Calculations on C10H18Br2N4Te2Sn (P-1) with HSE12 yield a computed smallest direct gap of 4.160 eV. With PET-OMat-S (machine-learned potential), we obtain for SrIr2B2 (Fddd) a formation energy of -0.6 eV/atom. Calculations on V2GaSn2 (Cmce) with PBE yield a lattice constant a of 5.626 Å, a lattice constant b of 18.84 Å and a lattice constant c of 6.768 Å. When it is measured, a = 5.603, b = 18.798, c = 6.719 Å (diffraction, on the paper's own axes). Calculations on ordered ZrVSi0.25Ge0.75 (Pm) with PET-OMAD-S (machine-learned potential) (remark: without LO-TO splitting) yield a highest zone-center phonon of 383 cm-1. With PBEsol, we obtain for Fe5RuPd4 (Cmmm) (-3% biaxial strain in the (100) plane) a lattice constant a of 3.894 Å, a lattice constant b of 18.20 Å, a lattice constant c of 3.557 Å, a density of 10.62 g/cm³, a mean distance to the nearest neighbour of 2.531 Å and a shortest distance from Fe to its first shell of neighbours of 2.498 Å. With PET-OMAD-S (machine-learned potential), we obtain for Pt4In3Sn (Fmmm) (on the lattice of Pt4In3Ga) (remark: doubtful: this method may have relaxed the cell to another structure than the given one) a shear modulus (Hill average) of 33.57 GPa and a Young's modulus (Hill average) of 95.08 GPa. With TM, we obtain for CrAu5 (Cmmm) (-3.6% uniaxial strain along [010]) a magnetic moment of 0.7 μB/atom. Calculations on WN (I41md) with SevenNet-0 (machine-learned potential) yield a volume of 10 Å³/atom. Measurements on WN (P-6m2) find a volume of 10.23 Å³/atom (diffraction). With r²SCAN, we obtain for Sr2Bi2O2Se3 (C2/m) (at 6 GPa) a volume of 22 Å³/atom. In experiments on Sr2Bi2O2Se3 (P21/c) at ambient pressure, the volume is 24.33 Å³/atom (295 K, diffraction). Calculations on PtAl4Ga (P4/mmm) with r²SCAN yield a density of 5.845 g/cm³, a mean distance to the nearest neighbour of 2.551 Å, a lattice constant a of 4.201 Å, a lattice constant c of 6.001 Å and a mean distance from the Ga site to its 8 nearest neighbours of 2.629 Å. With r²SCAN, we obtain for strontium scandate (C2/m) (remark: doubtful: it includes the strain energy of another functional's geometry) a formation energy of -3.5 eV/atom. With r²SCAN, we obtain for Ir3AgCu2 (P3m1) (-0.5% biaxial strain in the (10-10) plane) a volume of 14 Å³/atom. Calculations on HfZrNi2Au2Al2 (P3m1) with PET-OMat-S (machine-learned potential) yield a volume of 17 Å³/atom. With SOGGA, we obtain for La6Co2Ni (P-31m) a computed band gap of 0.0 eV. Calculations on HfAuZn4 (P6/mmm) with MACE-MPA-0 (machine-learned potential) yield a shear modulus (Hill average) of 33.60 GPa, a Young's modulus (Hill average) of 90.68 GPa, an elastic constant C11 of 184.9 GPa, an elastic constant C12 of 73.30 GPa, an elastic constant C13 of 62.95 GPa and an elastic constant C33 of 143.9 GPa. With LDA, we obtain for Hf2VGe2 (P4/mbm) a volume of 16 Å³/atom. With vdW-DF2, we obtain for LaLuAl2O6 (P4/mmm) (remark: doubtful) a hole mass (harmonic mean over directions) of 0.962 m_e. Calculations on MnNbZn4 (F-43m) (on the lattice of TiNbZn4) with PBEsol yield a density of states within about 0.2 eV of the Fermi level of 0.640 states/eV per atom, a spin polarisation near the Fermi level of 46.17 % and a largest spin moment on one atom of 2.719 μB. With EAM (force field), we obtain for Fe4Pd4Pt5 (I4/m) a bulk modulus of 236 GPa. With LDA, we obtain for elemental fluorine (Fmmm) (at 4 GPa) a hole mass (harmonic mean over directions) of 1.253 m_e. With r²SCAN, we obtain for Ca3La6BC2Ga3 (C2/m) a mean distance from the Ga site to its 12 nearest neighbours of 3.648 Å. Calculations on molybdenum triselenide (P2_1/c) with r²SCAN yield a density of states within about 0.4 eV of the Fermi level of 0.391 states/eV per atom. With PBEsol, we obtain for EuRh2 (Fd-3m) (-3.6% biaxial strain in the (001) plane, other dimensions held) a magnetic moment of 2.1 μB/atom. Calculations on Hg5ZnS4Te2 (P3m1) with LDA yield a volume of 26 Å³/atom.